Simulation summary

Crystal & Space group & System & Method & Remark & Result & observed \\
\hline
C15 ZrV$_2$ & - & biaxially strained by -1% in the (110) plane & SCAN & - & cell volume per atom 16 Å3/atom & unstrained ZrV2 (Fd-3m): volume = 17.15 Å³/atom (diffraction) \\
monoclinic As4 Co1 Mn1 & P2/m & biaxially strained by +2% in the (001) plane & SevenNet-0 (machine-learned potential) & - & cell volume per atom 16 Å3/atom & - \\
tetragonal ordered Zr$_{0.75}$Ti$_{0.25}$O$_2$ & I$\bar{4}$2m & - & GGA-PBE & - & cell volume per atom 11 Å3/atom & - \\
monoclinic Ca1 Hf1 Ni4 Si4 & C2/m & +2% axial strain along [100] at fixed cross-section & GGA-PBEsol & - & average nearest-neighbour interatomic distance 2.389 Å; d$_{min}$(Ni–first shell) 2.233 Å; maximum distance from Ni to its first-shell neighbors 2.337 Å & - \\
Ba2NbSnSe6 & P4/mmm & - & GGA-PBEsol & doubtful & N(E) within ~0.2 eV of E$_F$ 0.276 states/eV per atom & - \\
orthorhombic ordered W$_{0.75}$Mo$_{0.25}$O$_3$ & Pmm2 & biaxially strained by -3% in the (001) plane & GGA-PBE & doubtful & m$_e$* 0.25 m_e & - \\
Co3GeSnS2 & R-3m & spins alternating (0001) planes & GGA-PBEsol & - & N(E) within ~0.4 eV of E$_F$ 0.577 states/eV per atom; maximum site-projected spin moment 0.000 μB; energy difference ΔE relative to the calculation started from ferromagnetic (FM) order 1.32 meV per Co atom & - \\
InB3P2Sb2 & R3m & - & SevenNet-0 (machine-learned potential) & - & bulk modulus B$_0$ 87 GPa & - \\
fcc Ni & - & - & DFT-LDA & - & cell volume per atom 10 Å3/atom & volume = 10.94 Å³/atom (diffraction) \\
tetragonal N2 Nb1 Zr1 & P4/mmm & using the HfZrN$_2$ cell parameters & r²SCAN & - & minimum optical phonon frequency ω$_{min}$ at the Γ point (imaginary modes negative) 123.0 cm^-1 & - \\
CoCuAl3 & I4mm & +2% biaxial strain in the (001) plane & CHGNet 0.3.0 (machine-learned potential) & - & E$_{strained}$ − E$_{unstrained}$ 2.102 meV/atom; mean in-plane stress (negative in compression) 1.292 GPa & - \\
trigonal Al2 As3 In4 Sb3 & P3m1 & - & PBE+D3 & - & cell volume per atom 30 Å3/atom & - \\